PET-OMAD-S (machine-learned potential) predicts that Mg6P2SbAs (space group C2/m) has an energy of formation of -0.40 eV/atom.
In the lab, PtAl (P213) shows a formation enthalpy of -199.9 kJ/mol, or -1.036 eV/atom (quoted from the de Boer and Pretorius compilations). SevenNet-l3i5 (machine-learned potential) predicts that B2 PtAl (space group Pm-3m, cubic) has an energy of formation of -0.95 eV/atom.
DFT (LDA) predicts that a 2D sheet of 2H-MoTe2 (1-layer slab) has an energy of formation of -0.24 eV/atom.
AM05 gives AuCu2Al (space group Pmmm, orthorhombic) (remark: doubtful: it includes the strain energy of another functional's geometry) an energy of formation of -0.19 eV/atom.
r2SCAN+D3(BJ) gives a sheet of Cu2WS4 (space group P-42m) (1 layer) an energy of formation of -0.49 eV/atom.
MACE-MPA-0 (machine-learned potential) gives BeGePAs (space group R3m, rhombohedral) an energy of formation of -0.14 eV/atom.
MACE-MPA-0 (machine-learned potential) gives MgCd2O3 (space group Cm, monoclinic) an energy of formation of -1.67 eV/atom.
PBE+D3(BJ) predicts that ordered Bi2S1.5Te1.5 (space group C2/m, monoclinic) has an energy of formation of -0.30 eV/atom.